DFT results

1. Co2HfSi2 in I4/mmm, -2.4% biaxial strain in the (001) plane: PET-OMat-S (machine-learned potential) mean atomic volume 13.0 Å³ per atom
2. L12 Fe3Pd in Pm-3m: revPBE (remark: doubtful) ⟨vF⟩ 2.722 10⁵ m/s
3. ordered Ta0.5Nb0.5N in No. 156: DFT-PBEsol cell length a 3.139 Å, c-axis lattice parameter 6.017 Å, theoretical density 9.765 g cm⁻³, average nearest-neighbor distance 1.970 Å
4. Co2AlO4 spinel: DFT-PBE bulk modulus B0 194 GPa
5. NbWTe4, atomically thin sheet, +1% uniaxial strain along a shortest lattice vector: DFT-PBEsol calculated bandgap energy 0.00 eV
6. MoSn2S6 in No. 12, -2% uniaxial strain along [100]: optB88-vdW N(E) within ~0.2 eV of EF 0.458 states/eV per atom, spin polarisation in the vicinity of the Fermi level 43.58 %, maximum local spin moment 0.555 μB
7. ScGa2AlO6 in No. 146, -1.5% biaxial strain in the (0001) plane: DFT (LDA) electron effective mass m* 0.41 mₑ
8. wurtzite GaP in No. 186: DFT (r2SCAN) calculated bandgap energy 1.74 eV [experiment: GaP (wurtzite, P63mc): band gap = 2.13 eV (nanostructure, 4 K)]